Calculated properties

formula	symmetry	case	experiment	functional	result
KBaB5O9	P21/c	-	-	r2SCAN	c-axis lattice parameter 8.478 Å; unit-cell angle β 104.56 degrees
tetragonal BiOI	-	-	-	r2SCAN+rVV10	heat of formation -1.10 eV per atom
rock-salt KCl	Fm-3m	-	band gap = 8.5 eV (NaCl type)	PBE+D3	calculated smallest direct band-gap energy E$_g$,dir 5.24 eV
baghdadite (Ca$_3$ZrSi$_2$O$_9$)	-	-	-	PBE	clamped-ion dielectric permittivity ε(∞) 3.30
orthorhombic CaCl$_2$	Pnnm	-	volume = 28.09 Å³/atom (diffraction)	PBE	average volume per atom 29.1 Å³/atom
LaV2Al20	Fd-3m	-	volume = 16.99 Å³/atom (diffraction)	LAK	average volume per atom 16.6 Å³/atom
GaMo4S8	F-43m	on the r2SCAN structure	-	HSE06	calculated E$_g$ 0.84 eV
tetragonal CsAg$_5$Te$_3$	P4$_2$/mnm	-	-	PBEsol	heat of formation -0.27 eV per atom